DFT results

crystal; space group; case; functional; remark; result; experiment
SrNiTeO6; P312; (11-20) surface plane, 5.0 Å film; r2SCAN+rVV10; -; max. atomic spin moment m_s 0.939 μ_B; -
MgY2CoO6; R-3; (11-20) surface plane, 10.8 Å film; r2SCAN+rVV10; -; max. atomic spin moment m_s 2.121 μ_B; -
Co4PtNi8; C2/m; (100) surface plane, 7.8 Å film; HSE12s; doubtful: the cells may be in different spin or electronic states, so their differences needn't come from the stated change; max. atomic spin moment m_s 2.619 μ_B; -
EuMg2H6; P4/mmm; -; r2SCAN+SOC; -; "max. atomic spin moment m_s 6.510 μ_B; maximum on-site orbital magnetic moment (absolute value) 0.162 μ_B"; -
calcium ruthenium trioxide; R-3c; (11-20) surface plane, 8.2 Å film; r2SCAN; -; max. atomic spin moment m_s 1.201 μ_B; -
In2MnZr2Se6; C2/m; -; HLE16; -; max. atomic spin moment m_s 4.555 μ_B; -
wolframite-type NiMoO4; P2/c; -; LDA; not the ground state; max. atomic spin moment m_s 1.445 μ_B; NiMoO4 (C2/m): ordered moment 1.62 μB (for Ni, 1.5 K, neutron powder diffraction)
Y2Fe3Si; P63/mmc; (10-10) surface plane, 13.2 Å film; PBEsol; doubtful: the result may have an error that comes from the set-up or the analysis; max. atomic spin moment m_s 2.081 μ_B; -
D019 Fe3Ga; P63/mmc; Mn incorporated on the Fe sublattice, 1 in 18; optPBE-vdW; -; max. atomic spin moment m_s 2.749 μ_B; -
CrAsTe; Pca21; (100) surface plane, 9.4 Å film; HSE06; -; max. atomic spin moment m_s 3.331 μ_B; -
NbCo6Al5; Cmmm; (010) surface plane, 6.1 Å film; r2SCAN; doubtful; max. atomic spin moment m_s 0.960 μ_B; -
ZnVO3; P-1; (001) surface plane, 15.0 Å film; vdW-DF-C09; -; max. atomic spin moment m_s 0.979 μ_B; -
BaCoTe2O8; C2/m; (100) surface plane, 8.4 Å film; HLE16; -; max. atomic spin moment m_s 1.958 μ_B; -
magnesium boron nitride; P4/mmm; Ge incorporated on the B sublattice, 1 in 8; TASK; -; max. atomic spin moment m_s 0.127 μ_B; -
Sr2CuP2O8; C2/m; (001) surface plane, 18.8 Å film; HSE06; not the ground state; max. atomic spin moment m_s 0.770 μ_B; -
LiNbO3-type zinc metagermanate; R3c; Re incorporated on the Ge sublattice, 1 in 8; N12; doubtful: differences from other cells or methods may come from unequal k-meshes, smearings or other settings; max. atomic spin moment m_s 2.115 μ_B; -
AgSnMnTe3; -; slab cut parallel to the (001) plane, about 9 Å thick (on the ordered crystal's own axes), with S for the outermost Te; r2SCAN; -; max. atomic spin moment m_s 4.192 μ_B; -
Gd6MoO12; R-3; -; r2SCAN; -; max. atomic spin moment m_s 6.745 μ_B; -
CaWO4; C2/c; Lu substituting for Ca, 1 in 4; optB88-vdW; doubtful: differences from other cells or methods may come from unequal k-meshes, smearings or other settings; max. atomic spin moment m_s 0.550 μ_B; -
Ti2VO5; C2/c; -; PBEsol; doubtful: it relaxed to a cell whose proportions differ from the given one's by over 8%; max. atomic spin moment m_s 1.600 μ_B; -
BaVF6; R-3m; -; HISS; -; max. atomic spin moment m_s 0.839 μ_B; -
Cu2CrS4; -; neutral vacant Cu site in a sheet, 28-atom cell; vdW-DF2; -; max. atomic spin moment m_s 0.115 μ_B; -
Cs2IrF2Br4; C2/m; -; vdW-DF2; -; max. atomic spin moment m_s 0.654 μ_B; -
NaCrSe2; R3m; (11-20) surface plane, 7.4 Å film; rMS-RPBEl; -; max. atomic spin moment m_s 3.171 μ_B; -
HfZr2Co3; P-3m1; -; HSE06; doubtful; max. atomic spin moment m_s 1.653 μ_B; -
CrTi2Te4; C2/m; (110) surface plane, 3.6 Å film; r2SCAN; -; max. atomic spin moment m_s 3.888 μ_B; -
CrTi2ZrN4; P4/mmm; -; HSE12s; -; max. atomic spin moment m_s 2.936 μ_B; -
nickel tungstate; P21/c; (001) surface plane, 7.5 Å film; HSEsol; -; max. atomic spin moment m_s 1.717 μ_B; -
RhPtNiGa; F-43m; -; PBEsol; -; max. atomic spin moment m_s 0.587 μ_B; -
TiTaMnIr; -; slab cut parallel to the (110) plane, about 9 Å thick; SCAN+rVV10; doubtful; max. atomic spin moment m_s 2.016 μ_B; -
RbCrI3; C2/m; -; r2SCAN; -; max. atomic spin moment m_s 3.846 μ_B; -
ZnSi34C35; R3; -; r2SCAN; -; max. atomic spin moment m_s 0.272 μ_B; -